First-principles data

Compound, Space group, System, Functional, Remark, Calculated band gap [eV], measured
ilmenite-type LiNbO3, R-3, "(0001) surface, 9.4 Å thick", GGA-PBEsol, -, 4.0, "bulk LiNbO3 (phase not stated): band gap = 4.19 eV (6 K, indirect, optical absorption)"
Al4AsP3, P-43m, -, GW (G₀W₀@PBEsol), -, 1.9, -
BaNi2P2, I4/mmm, -, LDA, -, 0.0, "band gap = 0 eV (122 type, a metal, no gap)"
monoclinic Hf2GeSiO8, C2/m, -, r²SCAN, -, 2.3, -
CsRbNa2H4O4, Cm, -, PBE+D4, -, 2.4, -
diamond-cubic Ge, Fd-3m, "(110) surface, 18.3 Å film, hydrogen-capped", HSE, -, 0.9, -
rutile TiO2, P42/mnm, "(100) surface, 4.6 Å thick", HSE, -, 4.8, "bulk TiO2 (rutile, P42/mnm): band gap = 3.0 eV (direct)"
orthorhombic Sc2InAlN4, Pmmm, -, GW (G₀W₀@PBE), -, 1.7, -
cubic Pd3In, Pm-3m, "(111) surface, 6.8 Å thick", r²SCAN, -, 0.0, -
trigonal InGaSeTe, P3m1, "two-dimensional structure, N = 2 layers", r2SCAN+D3(BJ), -, 1.5, -
Mn2Fe3, C2/m, "(100) surface, 10.4 Å film", GGA-PBEsol, doubtful, 0.0, -
rock-salt NaBr, Fm-3m, "(110) surface, 12.6 Å thick", HSE06@PBE, -, 4.8, "bulk NaBr (NaCl structure, Fm-3m): band gap = 7.5 eV"
rhombohedral TlBiSeTe, R3m, "(11-20) surface, 6.5 Å thick", GLLB-SC, -, 0.5, -
monoclinic In2GaAl2P5, Cm, "(010) surface, 4.0 Å thick", HSE06@PBE, -, 2.7, -
orthorhombic CdAs, Pbca, "(001) surface, 4.1 Å thick", HSE06@PBE, -, 1.6, -
orthorhombic Hf2ZrNbO8, C222, -, LDA, -, 0.0, -
orthorhombic HfTiZr2O8, C222, -, LDA, -, 3.0, -
PbZnS2, Cm, "(010) surface, 5.7 Å film", GGA-PBEsol, "doubtful: the cells may differ in a second way, such as a distortion that only some of them made, so their differences needn't come from the stated change", 0.8, -
rhombohedral Mg2Ga3AlO8, R-3m, -, HSE06@PBE, -, 5.2, -
hexagonal NbS2, P63/mmc, "two-dimensional structure, N = 3 layers", LDA (VWN), -, 0.0, "bulk NbS2 (P63/mmc): band gap = 0 eV (a metal, no gap)"
TiSnSe4, P2/m, "sheet, 2 layers", r²SCAN, -, 0.0, -
orthorhombic MgSn2O3, Cmc21, "two-dimensional structure, N = 2 layers", revPBE+D3(BJ), -, 1.1, -
HfGeZrTiO8, Pm, -, HSE, -, 3.5, -
rock-salt TiN, Fm-3m, "(001) surface, 12.8 Å thick", PBE+rVV10L, -, 0.0, "bulk TiN (rock-salt (B1), Fm-3m): band gap = 0 eV (a metal, no gap)"